- AlSbSe3 (space group Cmc21): HSE06+D3 volume 26.1 Å³/atom
- AlSbTeZn (space group P3m1): r2SCAN+rVV10 volume 28.7 Å³/atom
- TiCoPt (space group Cmcm): r2SCAN volume 13.8 Å³/atom
- yttrium iridium oxide Y₃IrO₆ (space group R3̄): r2SCAN volume 13.5 Å³/atom
- cesium molybdenum fluoride Cs₂MoF₆ (space group P3̄m1): r2SCAN+U volume 19.0 Å³/atom
- barium zinc silicide Ba₄ZnSi₃ (space group Amm2): r2SCAN volume 33.1 Å³/atom
- barium yttrium iron oxide Ba₂YFe₃O₈ (space group P4/mmm): r2SCAN volume 12.9 Å³/atom
- barium thiocyanate (Ba(SCN)₂) (space group C2/c): r2SCAN volume 21.9 Å³/atom [experiment: volume = 21.29 Å³/atom (diffraction)]
- Bi₂OSe₂ (space group P4/nmm): vdW-DF3-opt2 volume 24.2 Å³/atom
- SbScTe (space group P4/nmm): vdW-DF-cx volume 24.8 Å³/atom
- sodium scandium hafnium oxide NaScHfO₄ (space group Pmc2₁): r2SCAN volume 12.1 Å³/atom
- Mn-Co compound MnCo (space group Pm3̄m): r2SCAN volume 11.5 Å³/atom
- ScMnSi2 (space group Pbam): r2SCAN volume 14.8 Å³/atom
- nickel rhodium arsenide NiRhAs (space group P4/nmm): r2SCAN volume 13.1 Å³/atom [experiment: volume = 13.05 Å³/atom (diffraction)]
- lithium silver fluoride Li₂AgF₆ (space group P4₂/mnm): HSE06 volume 11.5 Å³/atom
- scandium titanium nitride Sc₂TiN₃ (space group I4/mmm): r2SCAN volume 10.7 Å³/atom